NiI2 (C2/m): theory against experiment

Band gap: expt.: 1.58 eV (7 K, photocurrent spectroscopy); 1.6 eV (single crystal, 2 K, optical absorption edge) | calculated: DFT (r2SCAN) 0.98 eV; rVV10 0.15 eV